DFT results

crystal & space group & functional & remark & result & observed \\
\hline
double perovskite Ca2TiSiO6 & - & hybrid DFT (HSE06) & - & calculated VBM–CBM gap 4.08 eV & - \\
double perovskite LiSm2OsO6 & - & DFT (r2SCAN) & 4f moments left out & maximum local moment m_max 1.35 μ_B; μ0M 0.00 T; lowest energy among non-FM spin configurations, referenced to FM -18 meV per magnetic atom & - \\
Ag2MgGeO4 & #7 & DFT (r2SCAN) & - & formation energy per atom -1.49 eV/atom & - \\
CaPd2As & #62 & DFT (r2SCAN) & - & density 7.35 g/cc; decomposition energy (negative if stable) -6 meV per atom; E_coh 4.15 eV/atom; density of states at the Fermi level 0.40 per eV per atom & - \\
InVO2 & C2/m & r²SCAN+U & - & density 6.32 g/cc; decomposition energy (negative if stable) 47 meV per atom; density of states at the Fermi level 0.05 per eV per atom & - \\
HgInPSe & R3m & hybrid DFT (HSE06) & - & calculated VBM–CBM gap 0.60 eV & - \\
LaRhTe & #216 & DFT (r2SCAN) & - & net magnetization 0.00 μB/atom & - \\
CdI2-type zirconium diselenide & - & hybrid DFT (HSE06) & - & calculated VBM–CBM gap 1.11 eV & band gap = 1.12 eV (single crystal, optical absorption) \\
HfWN2 & #62 & DFT (r2SCAN) & - & formation energy per atom -1.15 eV/atom & - \\
Ca4N2ClF & #166 & DFT (r2SCAN) & - & density 2.95 g/cc; decomposition energy (negative if stable) 6 meV per atom; E_coh 4.55 eV/atom & - \\
CaB2C2 & #140 & AFQMC on cohesion (with the RPA's size correction) & - & AFQMC atomization energy per atom 6.16 eV/atom; correlation fraction of the cohesive energy (E_coh^corr/E_coh) 27 % & - \\
BaSr2Ti2O7 & #139 & hybrid DFT (HSE06) & - & calculated VBM–CBM gap 3.35 eV & - \\
Sr2Mg2P3 & #12 & DFT (r2SCAN) & - & formation energy per atom -1.15 eV/atom & - \\
Nb7Ru6B8 & #175 & DFT (r2SCAN) & - & net magnetization 0.00 μB/atom & - \\
Ba2CeMnO5 & #62 & r²SCAN+U & - & mean atomic volume 17.3 Å³ per atom & - \\
TbCuGe & #186 & DFT (PBEsol) & - & density 8.89 g/cc; decomposition energy (negative if stable) -53 meV per atom; density of states at the Fermi level 0.16 per eV per atom & - \\